hexagonal CaPt3Cu2 (P6/mmm, hexagonal); r²SCAN; lattice parameter a 5.353 Å; lattice parameter c 4.087 Å
cubic NbRh7 (Fm-3m, cubic); r²SCAN; lattice parameter a 7.670 Å
cubic Bi5S8 (F-43m, cubic), sulfur-site selenium (Se_{S}) (3-fold site), 1 in 16; r²SCAN; lattice parameter a 11.65 Å; mean distance between the dopant and its 3 nearest neighbours 2.844 Å; atomic volume change ΔΩ/Ω0 0.181 %
tetragonal In2GeTe (I-42d, tetragonal), germanium-site arsenic (As_{Ge}), 1 in 8; r²SCAN; lattice parameter a 6.425 Å; lattice parameter c 12.80 Å; mean distance between the dopant and its 4 nearest neighbours 2.678 Å; atomic volume change ΔΩ/Ω0 0.818 %
monoclinic HfZrSn2S8 (C2/m, monoclinic); r²SCAN; lattice parameter a 12.83 Å; b-axis length 7.342 Å; lattice parameter c 7.352 Å
triclinic Cs2Ba3Cu2Sb2S10 (P-1, triclinic), sulfur-site bromine (Br_{S}) (site 1 of 5), 1 in 20; HSE; lattice parameter a 7.514 Å; b-axis length 8.989 Å; lattice parameter c 9.522 Å; mean distance between the dopant and its 3 nearest neighbours 2.955 Å; atomic volume change ΔΩ/Ω0 1.196 %
orthorhombic Pd3Te2 (Cmcm, orthorhombic), palladium-site cadmium (Cd_{Pd}) (9-fold site), 5.56% Cd; r²SCAN; lattice parameter a 3.941 Å; b-axis length 12.83 Å; lattice parameter c 7.983 Å; mean distance between the dopant and its 9 nearest neighbours 2.962 Å; atomic volume change ΔΩ/Ω0 1.768 %
tetragonal ordered Ba0.5Sr0.125Ca0.375 (P4/mmm, tetragonal); r²SCAN; lattice parameter a 6.824 Å; lattice parameter c 9.637 Å
orthorhombic Sr2MgSb2 (Cmc21, orthorhombic); HSE; lattice parameter a 4.769 Å; b-axis length 17.85 Å; lattice parameter c 8.035 Å; density 4.302 g/cc; nearest-neighbor distance averaged over all atoms 3.050 Å; shortest interatomic distance d_min 2.837 Å
L12 Ni3Ge (Pm-3m); r²SCAN; lattice parameter a 3.533 Å; vs lab value: a = 3.57 Å (ordered Cu3Au type)
hexagonal Ni6Ge2Si (P-62m, hexagonal); GGA-PBEsol; lattice parameter a 6.395 Å; lattice parameter c 2.870 Å; density 8.584 g/cc; nearest-neighbor distance averaged over all atoms 2.327 Å; shortest interatomic distance d_min 2.277 Å
monoclinic TaWS3Se (Pm, monoclinic); r²SCAN+D3(BJ); lattice parameter a 5.695 Å; b-axis length 3.284 Å; lattice parameter c 6.470 Å; density 7.757 g/cc; nearest-neighbor distance averaged over all atoms 2.438 Å; angle β between the conventional lattice vectors a and c 107.2 deg
D03 Fe3Ge, germanium-site gallium (Ga_{Ge}), 1 in 8; r²SCAN; lattice parameter a 5.754 Å; mean distance between the dopant and its 8 nearest neighbours 2.501 Å; atomic volume change ΔΩ/Ω0 0.094 %
monoclinic Hf2SnGeO8 (Pm, monoclinic); r²SCAN; lattice parameter a 4.702 Å; b-axis length 3.145 Å; lattice parameter c 9.434 Å
cubic RuNi7 (Fm-3m, cubic); r²SCAN; lattice parameter a 7.084 Å
InCrBF6 (P1), Cu substituting for Cr, 1 in 4; r²SCAN; lattice parameter a 4.825 Å; b-axis length 5.361 Å; lattice parameter c 5.698 Å; mean distance between the dopant and its 4 nearest neighbours 2.104 Å; atomic volume change ΔΩ/Ω0 -4.601 %
tetragonal Sc5RhAg4 (P4/mmm, tetragonal); r²SCAN; lattice parameter a 3.335 Å; lattice parameter c 17.27 Å
Cu2InAlS4 (I-42m); r²SCAN; lattice parameter a 5.416 Å; lattice parameter c 10.73 Å
trigonal BaTiAs2O8 (P-3, trigonal), arsenic-site germanium (Ge_{As}), 1 in 6; r²SCAN; lattice parameter a 5.146 Å; lattice parameter c 7.506 Å; mean distance between the dopant and its 4 nearest neighbours 1.747 Å; atomic volume change ΔΩ/Ω0 -0.288 %
trigonal MgZn3SSe3 (P3m1, trigonal); r²SCAN; lattice parameter a 3.996 Å; lattice parameter c 13.17 Å
orthorhombic Sc5Sb4Bi (Immm, orthorhombic), antimony-site tin (Sn_{Sb}) (site 2 of 2), 25% Sn; r²SCAN; lattice parameter a 4.150 Å; b-axis length 5.918 Å; lattice parameter c 21.03 Å; mean distance between the dopant and its 6 nearest neighbours 2.957 Å; atomic volume change ΔΩ/Ω0 0.154 %
monoclinic Ba2V3O9 (P21, monoclinic), vanadium-site molybdenum (Mo_{V}) (site 2 of 3), 1 in 6; r²SCAN; lattice parameter a 8.634 Å; b-axis length 5.802 Å; lattice parameter c 9.519 Å; mean distance between the dopant and its 4 nearest neighbours 1.767 Å; atomic volume change ΔΩ/Ω0 2.807 %
chalcopyrite cadmium silicon arsenide, cadmium-site thallium (Tl_{Cd}), 12.5% Tl; r²SCAN; lattice parameter a 5.970 Å; lattice parameter c 10.90 Å; mean distance between the dopant and its 4 nearest neighbours 2.765 Å; atomic volume change ΔΩ/Ω0 1.361 %
cubic ZrNiCuAl (F-43m, cubic), aluminum-site lead (Pb_{Al}), 1 in 8; r²SCAN; lattice parameter a 6.175 Å; mean distance between the dopant and its 8 nearest neighbours 2.790 Å; atomic volume change ΔΩ/Ω0 1.776 %
pyrite iridium oxide, iridium-site selenium (Se_{Ir}), 6.25% Se; r²SCAN; lattice parameter a 4.889 Å; mean distance between the dopant and its 6 nearest neighbours 2.042 Å; atomic volume change ΔΩ/Ω0 0.541 %
tetragonal tribarium silicate (I4/mcm, tetragonal), silicon-site beryllium (Be_{Si}), 1 in 4; r²SCAN; lattice parameter a 7.262 Å; lattice parameter c 11.36 Å; mean distance between the dopant and its 4 nearest neighbours 1.621 Å; atomic volume change ΔΩ/Ω0 -0.234 %
hexagonal Pd2Ni12Ge7 (P-6, hexagonal); r²SCAN; lattice parameter a 10.02 Å; lattice parameter c 2.955 Å
lacunar spinel V4GaSe8 (F-43m, cubic); GGA-PBEsol; lattice parameter a 10.05 Å; vs lab value: a = 10.135 Å (diffraction)
Ag2ClF2 (Fddd); r²SCAN; lattice parameter a 7.763 Å; b-axis length 9.013 Å; lattice parameter c 9.618 Å; density 5.709 g/cc; nearest-neighbor distance averaged over all atoms 2.264 Å; shortest interatomic distance d_min 2.212 Å
HfSnPt2Se8 (P2/m), Ga substituting for Pt (site 2 of 2), 1 in 4; r²SCAN+rVV10; lattice parameter a 6.495 Å; b-axis length 3.766 Å; lattice parameter c 11.49 Å; mean distance between the dopant and its 6 nearest neighbours 2.623 Å; atomic volume change ΔΩ/Ω0 -1.512 %
CdSnCl6 (R-3); r²SCAN; lattice parameter a 6.312 Å; lattice parameter c 17.37 Å
monoclinic Pb5SnTe6 (P2/m, monoclinic), tellurium-site selenium (Se_{Te}) (site 2 of 4), 1 in 12; r²SCAN (remark: doubtful: the cells may differ in a second way, such as a distortion that only some of them made, so their differences needn't come from the stated change); lattice parameter a 7.936 Å; b-axis length 4.572 Å; lattice parameter c 11.34 Å; mean distance between the dopant and its 6 nearest neighbours 3.165 Å; atomic volume change ΔΩ/Ω0 -0.491 %